olivine lithium iron(II) phosphate by r²SCAN -> cohesive energy per atom 5.21 eV atom⁻¹
Ba2 Cu1 O6 Te1 (space group C2/m) by vdW-DF2 (remark: it relaxed far from the starting structure) -> Cu spin moment 0.52 μB
FeSi-type rhenium monosilicide by PET-OMATPES (a learned potential that was trained on r2SCAN), at its own relaxed structure and not DFT's -> average volume per atom 14 Å³/atom [experiment: volume = 13.61 Å³/atom (diffraction)]
cotunnite-type CaH2 (space group Pnma) by AM05 -> ΔHf -0.5 eV atom⁻¹ [experiment: formation enthalpy = -186.3 kJ/mol (298 K)]
Ba5Ta4O15 (space group P-3m1) by r2SCAN+rVV10 -> theoretical band gap Eg 3.6 eV [experiment: band gap = 4.5 eV (powder, diffuse reflectance)]
HgCl2 (corrosive sublimate) (space group Pnma) by BEEF-vdW, with its ensemble's spread -> ΔHf -0.7 eV atom⁻¹ [experiment: formation enthalpy = -0.7749 eV/atom (orthorhombic)]
Li3N (space group P6/mmm) by GGA-PBEsol -> ΔHf -0.4 eV atom⁻¹ [experiment: formation enthalpy = -166.1 kJ/mol, or -0.4304 eV/atom (powder, high-temperature oxide melt drop solution calorimetry)]
defect chalcopyrite zinc selenogallate by B3LYP -> theoretical band gap Eg 2.5 eV [experiment: band gap = 2.2 eV (defect chalcopyrite, 298 K, approximate)]
tenorite (copper monoxide) by rev-vdW-DF2 (remark: the same as without the splitting, since it is a metal in rev-vdW-DF2) -> highest Γ-point phonon frequency including LO-TO splitting 525 cm⁻¹
triclinic cupric tungstate by rVV10 -> isotropic modulus of rigidity 51.5 GPa, E (polycrystalline average) 133 GPa, effective isotropic Poisson ratio 0.295, elastic stiffness c11 170 GPa, elastic stiffness c12 99.9 GPa, elastic stiffness c13 96.7 GPa
NdPO4 (neodymium(III) phosphate) (space group P2_1/c) by LAK -> lattice parameter a 6.454 Å, unit-cell parameter b 7.023 Å, c 8.199 Å, lattice angle β 126.25 deg [experiment: b = 6.956 Å (powder X-ray diffraction, on the paper's own axes)]
Zn2PN3 (space group Cmc21) by vdW-DF2 -> lattice parameter a 9.574 Å, unit-cell parameter b 5.599 Å, c 5.086 Å [experiment: a = 9.418, b = 5.44, c = 4.948 Å (powder X-ray diffraction, on the paper's own axes)]
β-sodium disulphide (space group P6_3/mmc) by vdW-DF2 -> lattice parameter a 4.509 Å, c 10.451 Å [experiment: a = 4.494, c = 10.228 Å (β, Li2O2 type, X-ray diffraction)]
Fe-Mn-Ga compound Fe2MnGa (space group Fm-3m) by MS2 -> average volume per atom 11 Å³/atom
Cr1 Ge2 Li1 O6 (space group P2_1/c) by PBE0 -> total magnetic moment per atom 0.3 μB/atom
rhombohedral Bi2Te3 (space group R-3m) by B3LYP (remark: it relaxed far from the starting structure; the highest of several in any direction) -> ωLO(q → 0) 139 cm⁻¹
cubic barium metatitanate by r2SCAN+rVV10 -> theoretical Eg^dir 2.29 eV [experiment: band gap = 3.41 eV (thermal gap from high-temperature equilibrium conductivity (above 600 C), conductivity minimum vs PO2)]
Nowotny–Juza lithium zinc nitride, at the r2SCAN geometry by r2SCAN0 -> theoretical band gap Eg 2.8 eV [experiment: band gap = 1.91 eV (at an unstated temperature)]
orthorhombic Ni4B3 by HSE06+D3 -> ΔHf -0.3 eV atom⁻¹ [experiment: formation enthalpy = -179.1 kJ/mol (orthorhombic, 298 K)]
Co2Si (space group Pnma) by AM05 -> ΔHf -0.6 eV atom⁻¹ [experiment: formation enthalpy = -27.6 kcal/mol (298 K, listed as formation energy)]
β-dimagnesium silicide by B3LYP -> ΔHf -0.3 eV atom⁻¹ [experiment: formation enthalpy = -0.23 eV/atom]
double perovskite strontium aluminum niobate by B3LYP (remark: of the electrons alone, at long wavelengths) -> refractive index n 2.00, Δn 0.000
CrAs (space group Pnma) by HSE -> elastic stiffness c33 144 GPa, elastic stiffness c44 96.7 GPa, elastic stiffness c66 53.3 GPa
rock-salt thorium monosulphide by rVV10 -> average volume per atom 24 Å³/atom [experiment: volume = 22.80 Å³/atom (diffraction)]
HoN (holmium(III) nitride) (space group Fm-3m) by r²SCAN -> average volume per atom 14 Å³/atom [experiment: volume = 14.44 Å³/atom (diffraction)]
monoclinic NaSbS2 (space group C2/c) by PBE+D3 -> average volume per atom 23 Å³/atom [experiment: NaSbS2 (P-1): volume = 23.95 Å³/atom (diffraction)]
alpha-titanium aluminium carbide 312 by rVV10 (remark: without LO-TO splitting) -> highest optical phonon frequency at Γ 644 cm⁻¹ [experiment: highest zone-centre phonon = 658 cm⁻¹ (Raman scattering)]
MgNi3C (space group Pm-3m) by vdW-DF3-opt2 -> lattice parameter a 3.797 Å [experiment: a = 3.811 Å (cubic antiperovskite)]
cubic thallium monoiodide by GGA-PBEsol -> zone-center TO phonon frequency 31.5 cm⁻¹ [experiment: zone-centre TO phonon = 53 cm⁻¹ (CsCl type, infrared absorption)]
YSi2 (space group P6/mmm) by B3LYP -> lattice parameter a 4.115 Å, c 4.055 Å [experiment: a = 3.85, c = 4.14 Å (AlB2 type)]
Ba3 Cs2 O14 P4 (space group P2_12_12_1), at the r2SCAN geometry by G₀W₀@HSE06 -> theoretical band gap Eg 8.4 eV
rock-salt rubidium chloride (space group Fm-3m) by HSEsol -> characteristic Debye temperature Θ 176 K [experiment: Debye temperature = 166.6 K (rock salt, 300 K, from elastic constants, Hill average of single-crystal elastic constants, ultrasonic pulse)]